Simulation summary

compound	symmetry	functional	volume per atom [A^3/atom]	measured
Fr3Cu2AgSb2	C2/m	HSE06	38.4	-
MgPt3	Pm-3m	EAM (force field)	15.6	MgPt3 (P4/mmm): volume = 14.00 Å³/atom (diffraction)
RuPdP	F-43m	MACE-MPA-0 (machine-learned potential)	14.6	-
Cu4In5Sn3	I-42m, no. 121	HSE06	21.6	-
AsGa	P4_2/mnm, no. 136	r²SCAN	24.0	AsGa (F-43m): volume = 22.59 Å³/atom (diffraction)
HfS2SeTe3Zr2	Cm, no. 8	HSE06+D3(BJ)	25.7	-
Hf4S3SeTe4	Cm, no. 8	r2SCAN+D3(BJ)	27.0	-
Ag4Ga3	Fmm2, no. 42	PBEsol	16.7	-
Mn2Fe5Co	P-6m2	MACE-MPA-0 (machine-learned potential)	10.6	-
CaIrZn2	Cmcm, no. 63	PET-OMat-S (machine-learned potential)	19.5	-
InMnSn	P4/mbm, no. 127	PBEsol	19.2	-
Ca5MgTe5S	Cm	r²SCAN	30.1	-
Al4CuIr3	P4/mmm, no. 123	r²SCAN	13.3	-
double perovskite Ba2MgMoO6	-	PBEsol	13.0	-
Ga2SeS	Pmn21	HSE06+D3	23.5	-
Cu4S4Zr	I-42m, no. 121	PBEsol	17.9	-